Calculated properties

With HSE06 hybrid DFT, we obtain for NiSiV (P-62m, #189) (remark: not the ground state) a ΔHf of -0.70 eV atom⁻¹. Calculations on IrNiPt (P3m1, #156) (fixed PtCoNi cell) with HSE06 hybrid DFT yield a near-Fermi-level density of states (DOS, window half-width ≈ 0.2 eV) of 0.899 states/eV per atom. With MACE-MPA-0 (machine-learned potential), we obtain for AlC2Nb2Ti (P63/mmc, #194) (remark: without LO-TO splitting) a highest phonon wavenumber at q = 0 (without LO–TO splitting) of 652 cm^-1. With DFT (PBEsol), we obtain for AlLu4Mg3 (P4/mmm, #123) a near-Fermi-level density of states (DOS, window half-width ≈ 0.2 eV) of 0.829 states/eV per atom. Calculations on Co7Ni (P-6m2, #187) with MACE-MPA-0 (machine-learned potential) (remark: without LO-TO splitting) yield a highest phonon wavenumber at q = 0 (without LO–TO splitting) of 257 cm^-1. With rev-vdW-DF2, we obtain for ordered W0.5Mo0.5Se0.25Te1.75 (P3m1, #156) (-1% uniaxial strain parallel to [1-100]) a strain energy of 1.040 meV atom⁻¹ and a uniaxial tensile stress (negative in compression) of -1.314 GPa. With DFT (PBEsol), we obtain for GeSi5Ti3 (C2, #5) (-2.25% uniaxial strain parallel to [100]) a near-Fermi-level density of states (DOS, window half-width ≈ 0.2 eV) of 0.417 states/eV per atom, a strain energy of 7.256 meV atom⁻¹ and a uniaxial tensile stress (negative in compression) of -7.480 GPa. With DD-r²SCANH, we obtain for Na6Si2O7 (sodium pyrosilicate) (P2/c, #13) (ε_biax = +2% in the (001) plane, all other strains zero) a calculated lowest direct band-gap energy E_dir of 7.371 eV. With r2SCAN meta-GGA, we obtain for BeCd3S2Te2 (R3m, #160) (remark: doubtful) a relative permittivity εr (electronic contribution, averaged over directions) of 6.555 and an orientationally averaged refractive index in the long-wavelength limit of 2.560. Calculations on ScTiNO2 (Imma) with r2SCAN meta-GGA yield a strong-absorption edge at α = 10 × 10⁴ cm⁻¹ of 2.081 eV, an optical reflectivity at a wavelength of 589 nm of 31.04 %, a RI at 589 nm of 3.439, an imaginary refractive index (589 nm) of 0.492, a RI at 193 nm of 2.116 and an imaginary refractive index (193 nm) of 1.645. Calculations on Cr5RbS8 (C2/m, #12) (biaxial ε∥ = +0.5%, (001) plane) with AM05 yield a highest spin moment of any atom of 3.075 Bohr magnetons. With r2SCAN meta-GGA, we obtain for theta-dinickel silicide a volume per atom of 10.7 Å³ per atom. Measurements on it find a volume of 10.22 Å³/atom (diffraction). With DFT (PBEsol), we obtain for Mo4Rh8Co3Ni (Cm) (-1% biaxial strain in the (010) plane) a longest Mo–X distance (X = first-shell neighbor) of 2.705 Å and an out-of-plane strain normal to (010) of 0.725 %. Calculations on InNbF5 (Imma) with DFT (PBEsol) yield a volume per atom of 18.5 Å³ per atom. Calculations on Hg5Pb3Se8 (P3m1, #156) with PET-OMAD-S (machine-learned potential) yield a ΔHf of -0.23 eV atom⁻¹. With r2SCAN meta-GGA, we obtain for C2MoSi (P-4m2, #115) (7.5 GPa) (remark: without LO-TO splitting) a highest phonon wavenumber at q = 0 (without LO–TO splitting) of 729 cm^-1. With vdW-DF-cx, we obtain for AgCu (R-3m, #166) (+1.5% uniaxial strain parallel to [0001]) a volume per atom of 14.4 Å³ per atom. With AM05, we obtain for PdPt3Si4 (P-1, #2) (-4.5% uniaxial deformation along [100], cell otherwise fixed) a near-Fermi-level density of states (DOS, window half-width ≈ 0.4 eV) of 0.245 states/eV per atom. With r²SCAN+D3(BJ), we obtain for Cl2F3ISi (Cmce, #64) (0.5 GPa) a direction-averaged hole mass mh (harmonic mean) of 1.303 mₑ. With rVV10, we obtain for AsClS (P-1, #2) a direction-averaged hole mass mh (harmonic mean) of 0.881 mₑ, a shear modulus (VRH average) of 9.50 GPa, a VRH-averaged elastic modulus E of 23.87 GPa and a ν (Hill average) of 0.257. Calculations on Nb3Rh (Cmcm, #63) with r2SCAN meta-GGA yield a ΔHf of -0.24 eV atom⁻¹. With AM05, we obtain for Ag2S4SnZn (I222, #23) a calculated bandgap of 0.75 eV. Calculations on beta-krypton difluoride (4 GPa) with r²SCAN+D3(BJ) yield a lowest Γ-point phonon frequency excluding acoustic modes (imaginary reported as negative) of 36.89 cm^-1. With rVV10, we obtain for C10H6Ga2F4N4 (C2/m) (+3% uniaxial strain along [001]) (remark: doubtful) a direction-averaged hole mass mh (harmonic mean) of 3.458 mₑ.